Computed values

crystal & symmetry & case & theory & remark & result & experiment \\
\hline
Mg2Hg2S3Se & P3m1 & - & PBEsol & - & G$_{VRH}$ 15.39 GPa; VRH Young's modulus 42.24 GPa; c$_{11}$ 78.39 GPa; c$_{12}$ 48.24 GPa; c$_{13}$ 39.95 GPa & - \\
tetragonal NaBiS$_{2}$ (sodium bismuth disulfide) & No. 141 & - & HSE06 & - & theoretical bandgap energy 1.19 eV & NaBiS2 (alloy, Fm-3m): band gap 1.4 eV (nanostructure, optical absorption) \\
orthorhombic Ni$_{2}$W & No. 71 & - & SevenNet-0 (machine-learned potential) & - & formation energy per atom -0.15 eV atom⁻¹ & - \\
orthorhombic Tl$_{2}$ICl & No. 38 & +0.5% equibiaxial strain in (001) & LDA & without LO-TO splitting & highest Γ-point phonon frequency 117 cm⁻¹ & - \\
Sn2GePb5 & Pm & +4.5% biaxial strain in the (001) plane & PBEsol & - & lattice constant a 8.540 angstrom; unit-cell parameter b 4.907 angstrom; unit cell dimension c 8.011 angstrom; calculated density 7.132 g/cc; nearest-neighbor distance averaged over all atoms 2.849 angstrom; d$_{min}$(Sn–first shell) 2.835 angstrom & - \\
hexagonal SrP & No. 187 & - & r2SCAN & - & calculated density 3.416 g/cc; nearest-neighbor distance averaged over all atoms 2.744 angstrom; lattice constant a 4.762 angstrom; unit cell dimension c 5.871 angstrom; average of the 6 shortest interatomic distances from the Sr site 3.127 angstrom & - \\
tetragonal ZnAl$_{2}$Te$_{4}$ (zinc aluminum telluride) & No. 111 & - & LAK & - & volume per atom 32.3 Å³ per atom & - \\
Ge7Si3 & R3m & +1.6% biaxial strain in the (11-20) plane & PBEsol & - & frequency of the lowest Γ-point optical mode (negative values denote imaginary frequencies) 50.47 cm⁻¹ & - \\
hexagonal ZnCdMgO$_{3}$ & No. 186 & - & r²SCAN+rVV10 & - & formation energy per atom -1.87 eV atom⁻¹ & - \\
cubic IrZrLiGe & No. 216 & - & HSE06 & - & incompressibility 166 GPa & - \\
rhombohedral ZrSeH$_{2}$ & No. 160 & - & MACE-MPA-0 (machine-learned potential) & - & c$_{44}$ 57.68 GPa; Poisson's ratio ν$_{H}$ in the Hill approximation 0.192; isotropic aggregate V$_{P}$ 5.455 km/s; transverse elastic wave velocity in the polycrystal 3.369 km/s; θ$_{D}$ from elastic constants 478.2 K & - \\
MoP2 & C2/m & at 6 GPa & HSE06 & - & volume per atom 13.9 Å³ per atom & - \\
PdRuF6 & R-3 & -1% biaxial strain in the (0001) plane & SevenNet-0 (machine-learned potential) & - & strain energy per atom 0.169 meV atom⁻¹; ⟨σ$_{∥}$⟩ (tension positive) -0.202 GPa & - \\
tetragonal PbMg$_{2}$SiAs$_{4}$ & No. 82 & - & LDA & - & formation energy per atom -0.23 eV atom⁻¹ & - \\
orthorhombic TaTi$_{2}$C$_{3}$ & No. 71 & - & HSE06 & - & near-Fermi-level density of states (DOS, window half-width ≈ 0.2 eV) 0.202 states/eV per atom & - \\
hexagonal SrHOI & No. 186 & - & LDA & - & harmonic average of the effective mass of holes over crystal directions 0.822 mₑ & - \\